[DFT-PBEsol] NaPRb2 (P63/mmc): volume = 33.0 Å³ per atom
[DFT-HSE06] As2Ga3InSb2 (Amm2), at 8 GPa: volume = 24.5 Å³ per atom
[DFT-HSE06] C2Ti2W (R3m): volume = 11.4 Å³ per atom
[DFT-HSE06] AgCo8Pd (C2/m) (remark: doubtful: the cell isn't fully relaxed): volume = 13.1 Å³ per atom
[MACE-MPA-0 (machine-learned potential)] Al2In2NSb3 (R3m): volume = 27.2 Å³ per atom
[DFT-PBEsol] AgBr4Cu2K (I222): volume = 27.1 Å³ per atom
[PET-OMat-S+D3(BJ) (machine-learned potential)] AgZn2GaSe4 (I-42m), -1.2% uniaxial strain along [110]: volume = 23.6 Å³ per atom
[SevenNet-0 (machine-learned potential)] BeO4Zn3 (I-42m), at 5 GPa: volume = 10.4 Å³ per atom
[DFT (LDA)] F3PdTl (Pm-3m): volume = 14.6 Å³ per atom
[LAK] Si (Ia-3): volume = 18.7 Å³ per atom [experimental value: volume = 18.26 Å³/atom (diffraction)]
[PET-OMat-S (machine-learned potential)] PPdY (P63/mmc): volume = 19.0 Å³ per atom
[r2SCAN+rVV10] C4MoSnW2 (P3m1): volume = 13.1 Å³ per atom
[PET-OMat-S (machine-learned potential)] Rb2LiIrBr6 (P-3m1): volume = 32.6 Å³ per atom
[DFT (LDA)] Ga2S4Sb (I4/m): volume = 21.5 Å³ per atom
[SevenNet-l3i5 (machine-learned potential)] Ag4SiGeS6 (Cm): volume = 22.5 Å³ per atom
[DFT (LDA)] Ge3LaMg4 (P4/mmm): volume = 21.0 Å³ per atom
[MACE-MPA-0 (machine-learned potential)] Be3Hg2S3Te2 (R3m): volume = 22.0 Å³ per atom
[CHGNet 0.3.0 (machine-learned potential)] O3PbTi (C2/m): volume = 14.2 Å³ per atom [experimental value: O3PbTi (P4mm): volume = 12.62 Å³/atom (298 K, diffraction)]
[DFT-HSE06] BrCl2Cu2HgI (P1): volume = 28.6 Å³ per atom
[DFT-r2SCAN] C4CaS4 (I41/amd): volume = 23.9 Å³ per atom
[DFT-HSE06] Ag2Br4Fe (Cmmm): volume = 27.3 Å³ per atom
[PET-MAD-S 1.6 (machine-learned potential)] CaTlSbI4Br2 (C2): volume = 43.0 Å³ per atom
[r2SCAN+SOC] GeSeSnTe (R3m), at 0.5 GPa: volume = 27.6 Å³ per atom
[DFT-r2SCAN] OsTi2 (P-3m1): volume = 15.3 Å³ per atom
[MS1] MoN2 (P-6m2): volume = 9.5 Å³ per atom
[DFT-PBEsol] InLa2Si2 (Immm): volume = 24.2 Å³ per atom
[DFT-r2SCAN] Ag2Al2La (I4/mmm), at 3 GPa: volume = 20.8 Å³ per atom
[DFT-r2SCAN] AlB2-type B2Zr: volume = 10.3 Å³ per atom [experimental value: volume = 10.18 Å³/atom (diffraction)]
[DFT-HSE06] AsCdNTh (R-3m), +1.5% uniaxial strain parallel to [11-20]: volume = 21.0 Å³ per atom
[DFT-r2SCAN] L12 Au3Ni: volume = 15.8 Å³ per atom
[PET-OMAD-S (machine-learned potential)] CdGeSiSrZn (C2): volume = 20.8 Å³ per atom
[DFT-PBEsol] rock-salt SnTe (Fm-3m): volume = 30.8 Å³ per atom [experimental value: volume = 31.45 Å³/atom (diffraction)]